Simulation summary

Formula	Symmetry	System	lab value	Functional	Remark	Average volume per atom [Å^3/atom]
Mg5ZnO6	P31m	at 5 GPa	-	PET-OMAD-S (machine-learned potential)	-	11
BaNi2GaSi	I4mm	-	-	MACE-MPA-0 (machine-learned potential)	-	21
In3AlP4	R3m	-	-	PBE	-	25
ZrTiGe2Si2	F222	-	-	PET-OMat-S (machine-learned potential)	-	16
α-Sr3P2O8	-	-	volume 12.69 Å³/atom (diffraction)	r2SCAN	-	13
Fe3Co4	R-3m	-	-	MEAM (force field)	-	11
Sn2Si	P3m1	-	-	PBE	-	31
SICl	R-3	-	-	PET-MAD-S 1.6 (machine-learned potential)	-	37
CsCl-type iron monoaluminide	-	+2% uniaxial strain along [001]	unstrained FeAl (Pm-3m): volume 12.32 Å³/atom (diffraction)	EAM (force field)	-	14
CrFePtNi	Pmm2	-	-	SevenNet-0 (machine-learned potential)	-	13
NiPtAl3	P3m1	-	-	SevenNet-l3i5 (machine-learned potential)	-	15
CsCl-type RuSi	Pm-3m	-	-	LDA	-	12
Ge3Si	R3m	-0.75% biaxial strain in the (0001) plane	-	PBEsol	-	22
Ca2HfZrO6	P4/mmm	-	-	MACE-MPA-0 (machine-learned potential)	-	14
AgAu7	Fm-3m	-	-	PBE	-	18
Hg2SeTe	R3m	-	-	PBE	-	34
Li2CdSiTe4	I-4	-	-	PET-OMAD-S (machine-learned potential)	-	30
Rb3PdMnO4	Cmcm	-	-	PBE+U	-	20
rock-salt InP	Fm-3m	-	InP (F-43m): volume 25.27 Å³/atom (diffraction)	PBE	-	21
W2TiIrO8	Cmm2	-	-	PBEsol	-	11
InPb	C2/m	-	-	PBEsol	-	28
Ni2CuSn	Ama2	-	Ni2CuSn (Fm-3m): volume 13.05 Å³/atom (diffraction)	PBEsol	-	13
Sn2Ti2SSe7	P3m1	+1.6% uniaxial strain along [11-20]	-	rev-vdW-DF2	-	24
LiMg	P-6m2	+0.75% biaxial strain in the (10-10) plane	-	CHGNet 0.3.0 (machine-learned potential)	-	21
In2PAs	P-4m2	+1.5% biaxial strain in the (001) plane	-	PBEsol	-	27
wurtzite gallium mononitride	-	+3.6% biaxial strain in the (0001) plane	unstrained GaN (P63mc): volume 11.52 Å³/atom (diffraction)	PBE	-	12
cubic LaAlO3	Pm-3m	+0.5% biaxial strain in the (001) plane	unstrained LaAlO3 (Pm-3m): volume 11.11 Å³/atom (diffraction)	PBE+D3(BJ)	-	11
CuAu-type InGaAs2	-	-	-	vdW-DF-cx	-	26
lanthanum yttriate (LaYO3)	P3m1	-1.5% biaxial strain in the (10-10) plane	-	SevenNet-l3i5+D3(BJ) (machine-learned potential)	-	15
Fe2PdMn	P3m1	+1% biaxial strain in the (0001) plane	-	SevenNet-l3i5 (machine-learned potential)	not the ground state	12
Pb2TiSnO6	Pmm2	-	-	PBE	-	14
Hf2ZrTiO8	Pmm2	-	-	SevenNet-0 (machine-learned potential)	-	11